LiAgO (lithium silver oxide) [R3m] by DFT-r2SCAN → E$_{form}$ -0.89 eV per atom
PtNiSi [P3m1] by DFT (LDA) (remark: doubtful: it includes the strain energy of another functional's geometry) → E$_{form}$ -0.55 eV per atom
tetragonal PbTiO3 [P4mm] by revPBE (remark: doubtful: it includes the strain energy of another functional's geometry) → E$_{form}$ -2.14 eV per atom; vs experiment: formation enthalpy = -286.5 kcal/mol (distorted CaTiO3 type, 298 K)
NbSe$_{2}$SnTe$_{2}$ [P2/m] by DFT-PBE → E$_{form}$ -0.39 eV per atom
AsBrK$_{2}$Li$_{2}$ [R3m] by DFT-PBEsol → E$_{form}$ -0.74 eV per atom
La$_{3}$ReO$_{8}$ (lanthanum rhenium oxide) [Cmcm] by DFT-PBEsol → E$_{form}$ -2.91 eV per atom
GeS$_{2}$-II by PET-MAD-S 1.6 (machine-learned potential) (remark: doubtful: it includes the strain energy of another functional's geometry) → E$_{form}$ -0.42 eV per atom; vs experiment: GeS2 (P21/c): formation enthalpy = -125 kJ/mol, or -0.431 eV per atom (at 298 K, by fluorine bomb calorimetry)
RuCoSn8 [I-4c2] by vdW-DF-cx → E$_{form}$ -0.06 eV per atom
CdFPSr [P4/nmm] by DFT-PBE → E$_{form}$ -1.81 eV per atom
C$_{2}$SiTi [P3m1] by AM05 (remark: doubtful: it includes the strain energy of another functional's geometry) → E$_{form}$ -0.12 eV per atom
ordered W$_{0.375}$Mo$_{0.625}$N [Pmm2], Pmm2-ordered, unlike-pair fraction 56% by PET-OMat-S (machine-learned potential) → E$_{form}$ -0.40 eV per atom
ordered Zr$_{0.25}$Ti$_{0.75}$O$_{2}$ [Cm] by DFT-PBE → E$_{form}$ -3.15 eV per atom
Nb3W3Co6Pt [Cm] by DFT-r2SCAN (remark: doubtful: it includes the strain energy of another functional's geometry) → E$_{form}$ -0.04 eV per atom
In2GaPAs2 [P3m1] by DFT (LDA) (remark: doubtful: it includes the strain energy of another functional's geometry) → E$_{form}$ -0.19 eV per atom
Ba$_{3}$Cr$_{2}$WO$_{9}$ (barium chromium tungsten oxide) [P6$_{3}$/mmc] by PBE+U → E$_{form}$ -2.80 eV per atom
Ag$_{2}$AuCl$_{3}$ (silver gold chloride) [P-3m1] by DFT-PBE (remark: doubtful: it includes the strain energy of another functional's geometry) → E$_{form}$ -0.21 eV per atom
Ni2GaAl [Fm-3m] by DFT (LDA) → E$_{form}$ -0.57 eV per atom
YTaO$_{4}$ (yttrium tantalum oxide) [I-4m2] by DFT-PBEsol → E$_{form}$ -3.29 eV per atom; vs experiment: YTaO4 (M' monoclinic, P2/c): formation enthalpy = -2067 kJ/mol (powder, 298 K, oxide melt solution calorimetry with literature oxide enthalpies)
In6CS [P-6m2] by MACE-MPA-0 (machine-learned potential) → E$_{form}$ 0.43 eV per atom
Mg3ZnO4 [R-3m] by revPBE (remark: doubtful: it includes the strain energy of another functional's geometry) → E$_{form}$ -2.19 eV per atom
SSe$_{2}$Zn$_{3}$ [Imm2] by DFT-PBE → E$_{form}$ -0.73 eV per atom
PdSi$_{2}$ (palladium silicide) [I4/mcm] by DFT-PBEsol → E$_{form}$ -0.22 eV per atom
HfSiC2 [P63mc] by PET-MAD-S 1.6+D3(BJ) (machine-learned potential) → E$_{form}$ -0.21 eV per atom
SrGa$_{2}$O$_{4}$ (strontium gallium oxide) [Cc] by DFT (LDA) (remark: doubtful: it includes the strain energy of another functional's geometry) → E$_{form}$ -2.43 eV per atom
ThZr$_{2}$O$_{6}$ (thorium zirconium oxide) [P-31m] by SevenNet-0 (machine-learned potential) → E$_{form}$ -3.47 eV per atom
Mg$_{2}$CuO$_{3}$ (magnesium copper oxide) [Immm] by DFT-PBE → E$_{form}$ -1.93 eV per atom
Th-Sn compound ThSn [Pm-3m] by PET-OMat-S (machine-learned potential) → E$_{form}$ -0.42 eV per atom
GeO$_{4}$Zr [Cmmm] by revPBE → E$_{form}$ -2.25 eV per atom
L11 CuPt [R-3m] by PET-OMat-S (machine-learned potential) → E$_{form}$ -0.17 eV per atom
InGaAlP$_{3}$ (indium gallium aluminum phosphide) [C222] by MACE-MPA-0+D3(BJ) (machine-learned potential) → E$_{form}$ -0.37 eV per atom
ordered Hf$_{0.75}$Ti$_{0.25}$O$_{2}$ [Pmm2] by MACE-MPA-0 (machine-learned potential) → E$_{form}$ -3.51 eV per atom
Li$_{4}$O$_{6}$SbY [C2] by DFT (LDA) (remark: doubtful: it includes the strain energy of another functional's geometry) → E$_{form}$ -2.51 eV per atom